Ru6Co6CuNi3 (Fmm2); GGA-PBEsol; volume 12 Å³/atom
Ag$_3$CuBr$_8$ (R$\bar{3}$m); r²SCAN; volume 26 Å³/atom
InVO4 (Cmcm), +2% biaxial strain in the (001) plane; GGA-PBEsol; energy relative to the unstrained cell 5.820 meV/atom; mean in-plane stress, positive in tension 3.421 GPa
alpha-quartz GeO2 (P3121); r²SCAN; volume 14 Å³/atom [expt.: volume 13.53 Å³/atom (diffraction)]
Tl$_2$CdZnF$_6$ (Fm$\bar{3}$m); HSE; volume 16 Å³/atom
Cs$_6$BiSbS$_6$ (R3m); PET-OMAD-S (machine-learned potential); elastic constant C44 7.36 GPa; Poisson's ratio (Hill average) 0.329; longitudinal speed of sound in a polycrystal 1.885 km/s; transverse speed of sound in a polycrystal 0.952 km/s; elastic Debye temperature 96.03 K
V$_3$GeN (Cmcm); r²SCAN (remark: doubtful: it includes the strain energy of another functional's geometry); formation energy -0.8 eV/atom
PdRh3Ni4As2P2 (Amm2); GGA-PBEsol; density of states within about 0.4 eV of the Fermi level 0.365 states/eV per atom; energy relative to the I4mm order -1.976 meV/atom